DFT results

Within HSE06, Ta2Mo3 (I4/mmm) (remark: without LO-TO splitting) is found to have a highest optical phonon frequency at Γ of 276 1/cm. TiCu2Ni2 (I4/mmm) (on the lattice of TiCu2Al2) was studied in MACE-MPA-0 (machine-learned potential), where its lowest ω_opt(Γ) (< 0 if imaginary) equals 104.3 1/cm. Hf3SnO8 (I-42m) was studied in r²SCAN, where its mean atomic volume equals 11 Å³/atom. Within r2SCAN+SOC, TiZnGa2 (P4/mmm) is found to have a calculated bandgap of 0.0 eV. Hf2Zr2Se3S2Te3 (Pm) was studied in r2SCAN+D3(BJ) (remark: doubtful: the cell and its end members may not have kept one structure), where its energy of mixing ΔE_mix (reference states: Hf2Zr2S5Te3 and Hf2Zr2Se5Te3, both in space group Pm) equals 1.549 meV atom⁻¹. Within N12, Hg3In3As2PSe3 (Cm) is found to have an E_f of -0.2 eV atom⁻¹. ZnSiN2 (I-42d) was studied in LDA, where its θ_D from elastic constants equals 771.7 K. CsRbCa2Bi2 (P4mm) was studied in MACE-MPA-0 (machine-learned potential), where its single-crystal elastic constant C44 equals 6.67 GPa, its VRH Poisson's ratio equals 0.272, its longitudinal acoustic velocity (polycrystalline average) equals 2.464 km s⁻¹, its v_t (polycrystal) equals 1.380 km s⁻¹ and its θ_D from elastic constants equals 129.8 K. Ba2CaZnO4 (Cmmm) was studied in HLE17, where its calculated bandgap equals 2.1 eV. Within PBEsol, LiHfRhPb (F-43m) is found to have a mean atomic volume of 17 Å³/atom. cubic Cs2NaAlF6 (Fm-3m) (+2% biaxial strain in the (001) plane) was studied in LDA, where its mean atomic volume equals 15 Å³/atom. When unstrained Cs2NaAlF6 (R-3m) is measured, the volume is 16.42 Å³/atom (diffraction). Cu2SiS3 (Cmc21) (-2% uniaxial strain along [100]) was studied in PBEsol, where its ε_s equals 11. Within HSE06, GaAlAs2 (R-3m) is found to have a density of states N(E) averaged over approximately E_F ± 0.2 eV of 0.413 states/eV per atom and a Fermi velocity averaged over the Fermi surface of 8.043 10⁵ m/s. Ca2AuSb (P4/mmm) was studied in PBEsol (remark: without LO-TO splitting), where its highest optical phonon frequency at Γ equals 211 1/cm. Within PET-MAD-S 1.6 (machine-learned potential), Cd4S2SeTe (I-42m) is found to have a Voigt–Reuss–Hill shear modulus of 14.51 GPa, an isotropic Young's modulus in the Voigt–Reuss–Hill (VRH) scheme of 39.69 GPa, a single-crystal elastic constant C11 of 61.38 GPa, a single-crystal elastic constant C12 of 44.43 GPa, a single-crystal elastic constant C13 of 44.64 GPa and a single-crystal elastic constant C33 of 59.93 GPa. Within HSE06, Cs2NaLiTeSe (I212121) is found to have a calculated bandgap of 3.0 eV.